First-principles data

r²SCAN+D3(BJ)-ATM predicts that WSSe in Pm has an average volume per atom of 19.5 A^3/atom.

DFT-LDA gives orthorhombic lead zirconium chloride (PbZrCl₆) in Pmma an average volume per atom of 25.0 A^3/atom.

GGA-PBE gives tetragonal calcium titanium tin oxide (Ca₂TiSnO₆) in P4/mmm an average volume per atom of 12.6 A^3/atom.

PET-OMat-S (machine-learned potential) predicts that tetragonal gadolinium nickel germanide (GdNi₂Ge₂) in I4/mmm has an average volume per atom of 16.4 A^3/atom.

PET-OMAD-S (machine-learned potential) gives thortveitite (Sc2Si2O7) in C2/m an average volume per atom of 11.5 A^3/atom. In experiments on it, the volume is 11.47 Å³/atom (diffraction).

GFN1-xTB (tight binding) predicts that W2SSe3 in P3m1 has an average volume per atom of 18.3 A^3/atom.

MACE-MPA-0 (machine-learned potential) gives hexagonal Mn-Hg-Pb compound Mn₄HgPb in P6̄m2 (remark: not the ground state) an average volume per atom of 17.5 A^3/atom.

SevenNet-0 (machine-learned potential) gives Al2GeSiO7 in Cm (+1% biaxial strain in the (001) plane) an average volume per atom of 10.9 A^3/atom.

GGA-PBE predicts that tetragonal Sc-Li-Sn compound Sc₂Li₂Sn in P4/mbm has an average volume per atom of 20.2 A^3/atom.

GGA-PBE predicts that tetragonal zirconium titanium nitride (ZrTiN₂) in P4/mmm has an average volume per atom of 11.0 A^3/atom.

GGA-PBEsol gives orthorhombic tantalum(V) oxide (Ta₂O₅) in Cmmm ((100) biaxial strain, ε = -1%) an average volume per atom of 13.6 A^3/atom. In the lab, unstrained Ta2O5 (Pmmm) shows a volume of 12.73 Å³/atom (diffraction).

GGA-PBEsol predicts that tetragonal Re-Cu-Ga compound Re₂CuGa in P4/mmm has an average volume per atom of 13.5 A^3/atom.

PET-OMat-S (machine-learned potential) predicts that orthorhombic platinum silicide (Pt₇Si₄) in Imm2 ((100) biaxial strain, ε = +0.5%) has an average volume per atom of 15.1 A^3/atom.

PBE+D3(BJ) gives BSb in F-43m an average volume per atom of 17.9 A^3/atom.

PET-OMat-S (machine-learned potential) predicts that ScTaGe4 in F222 has an average volume per atom of 17.3 A^3/atom.

GGA-PBEsol gives orthorhombic carbon dioxide (CO₂) in Ima2 ((010) biaxial strain, ε = +2%) an average volume per atom of 9.4 A^3/atom. Measurements on unstrained CO2 (Pa-3) find a volume of 14.82 Å³/atom (150 K, diffraction).

GGA-PBEsol predicts that orthorhombic PbCsIClBr in Pmmm has an average volume per atom of 41.7 A^3/atom.

DFT-LDA predicts that monoclinic Ga₂In₂Se₃Te in Cm has an average volume per atom of 27.0 A^3/atom.

GGA-PBEsol predicts that tetragonal lead titanium zirconium oxide (Pb₂TiZrO₆) in P4mm has an average volume per atom of 13.4 A^3/atom.

GGA-PBE predicts that cubic rubidium hexaiodotellurate has an average volume per atom of 47.1 A^3/atom.

GGA-PBE gives orthorhombic strontium zirconium ruthenium oxide (Sr₂ZrRuO₆) in Pmm2 an average volume per atom of 13.6 A^3/atom.

revPBE gives cubic antimony (Sb) in Fm3̄m an average volume per atom of 27.8 A^3/atom. In the lab, it shows a volume of 24.49 Å³/atom (diffraction).

MACE-MPA-0 (machine-learned potential) gives trigonal NbSiC₂ in P3m1 an average volume per atom of 12.6 A^3/atom.

GGA-PBEsol gives ZrTi2VO8 in Cm an average volume per atom of 12.4 A^3/atom.